DFT results

In3AlGa2N6 (P31m)
functional: SCAN
volume: 13.2 A^3/atom

ScIn<sub>3</sub>O<sub>6</sub> (R3, #146), +2% uniaxial strain along [11-20], other dimensions held
functional: DFT (PBEsol)
remark: doubtful
directional harmonic mean hole mass ⟨1/m<sub>h</sub>*⟩⁻¹: 1.918 m_e

Ta<sub>2</sub>V<sub>3</sub>MoC<sub>6</sub> (P3m1, #156)
functional: PET-OMAD-S (machine-learned potential)
stiffness matrix element C44: 200.5 GPa

CuTe2Br (P21/c)
functional: DFT-LDA
remark: doubtful
m<sub>e</sub>*: 0.60 m_e

2H-AlP
functional: PBE+D3(BJ)
volume: 20.3 A^3/atom

rock-salt YS (Fm-3m, #225), at 1.5 GPa
functional: DFT (PBEsol)
length of lattice vector a: 5.432 angstrom
theoretical density: 5.012 g/cm^3
average nearest-neighbor distance: 2.716 angstrom
distance from sulfur to the closest atom in its first coordination shell: 2.716 angstrom
longest center-to-vertex distance in the S coordination polyhedron: 2.716 angstrom
relative change in volume ΔV/V<sub>0</sub>: -1.395 %
experiment: YS (Fm-3m) at ambient pressure: a = 5.466 Å; YS (cubic, Fm-3m) at ambient pressure: density 4.95 g/cm³ (theoretical density)

Ga<sub>5</sub>AlSb<sub>6</sub> (Cm, #8), +5.4% shear strain between [010] and [100]
functional: DFT (PBEsol)
energy relative to the unstrained structure: 6.479 meV per atom
tangential stress: 1.339 GPa

GeSi3C3Sn (Cm), +1% biaxial strain in the (100) plane
functional: PET-OMat-S (machine-learned potential)
energy relative to the unstrained structure: 2.933 meV per atom
average in-plane normal stress (+ tensile, − compressive): 3.228 GPa

Zn<sub>5</sub>STe<sub>4</sub> (R3m, #160)
functional: PET-MAD-S 1.6 (machine-learned potential)
remark: without LO-TO splitting
ω<sub>max</sub>(Γ): 304 cm⁻¹

Co<sub>3</sub>Cu<sub>2</sub> (P-3m1, #164)
functional: DFT (r2SCAN)
magnetic moment: 1.03 μB/atom

Cd4SSeTe2 (Pm, monoclinic), +1% strain along [010], no Poisson relaxation
functional: DFT (PBE)
energy relative to the unstrained structure: 0.458 meV per atom
uniaxial normal stress (compression negative): 0.595 GPa

TiBi<sub>2</sub>AlO<sub>6</sub> (R-3, #148)
functional: DFT-LDA
D(E) averaged from about 0.2 eV below to about 0.2 eV above E<sub>F</sub>: 0.332 states/eV per atom

Tl<sub>2</sub>BiSbSe<sub>4</sub> (C2/m, #12)
functional: DFT (PBEsol)
distance from selenium to the closest atom in its first coordination shell: 2.883 angstrom
longest center-to-vertex distance in the Se coordination polyhedron: 3.188 angstrom

SnMoSe4 (P-6m2), +2.25% biaxial strain in the (0001) plane
functional: rev-vdW-DF2
volume: 23.5 A^3/atom

HfZr<sub>2</sub>NbO<sub>8</sub> (P-4m2, #115), -3% biaxial strain in the (110) plane
functional: AM05
remark: doubtful
D(E) averaged from about 0.4 eV below to about 0.4 eV above E<sub>F</sub>: 0.245 states/eV per atom

Li<sub>5</sub>VNi<sub>4</sub>O<sub>10</sub> (R-3m, #166)
functional: PBE+U
max. atomic spin moment m<sub>s</sub>: 1.710 Bohr magnetons

beta-MoGe2 (I4/mmm)
functional: rSCAN
remark: doubtful: it includes the strain energy of another functional's geometry
formation energy from the elements: -0.12 eV per atom

CrAsS4, sheet, +2.25% biaxial strain in its plane
functional: HSEsol
remark: not the ground state
magnetic moment: 0.50 μB/atom

Sr2HfTiO6 (P4/mmm)
functional: mBJ
m<sub>e</sub>*: 0.95 m_e

Mo<sub>3</sub>SnS<sub>8</sub> (Imm2, #44)
functional: r2SCAN+D3(BJ)-ATM
volume: 19.4 A^3/atom

Mg<sub>3</sub>CdZn<sub>4</sub>O<sub>8</sub> (Pm, #6), +1.5% shear strain between [001] and [010]
functional: DFT (PBEsol)
remark: doubtful: the differences between the cells may be largely numerical noise or rounding
directional harmonic mean hole mass ⟨1/m<sub>h</sub>*⟩⁻¹: 0.734 m_e

SnSiO4 (P-3m1)
functional: MACE-MPA-0 (machine-learned potential)
lowest zone-centre optic mode frequency (negative when imaginary): -234.0 cm⁻¹

BiSb<sub>5</sub>Se<sub>9</sub>, 2D sheet, +1.6% uniaxial strain in its plane, at right angles to a shortest lattice vector
functional: HSE06@PBE
theoretical minimum vertical band gap: 1.245 eV

LiFeAs (P4/nmm, #129)
functional: DFT (PBE)
volume: 14.6 A^3/atom
experiment: volume 14.94 Å³/atom (100 K, diffraction)